| Compound | Symmetry | Case | Theory | Result | measured |
|---|---|---|---|---|---|
| hafnium tin oxide HfSnO4 | Cmmm, no. 65 | +2.4% axial strain along [100] at fixed cross-section | GW (G0W0 from PBEsol) | calculated min. direct gap 3.691 eV | - |
| CaPd2Cd | Fm-3m | - | PET-OMat-S (machine-learned potential) | elastic constant C11 64.87 GPa; elastic constant C12 79.78 GPa; elastic constant C44 38.40 GPa | - |
| SrLaFe2O6 | P4/mmm | +2% uniaxial strain along [001] | PBEsol | total magnetic moment per atom 0.6 μB per atom | - |
| Mn | Im-3m, no. 229 | - | rSCAN | calculated band gap Eg 0.0 eV | Mn (P4132): band gap = 0 eV (a metal, no gap) |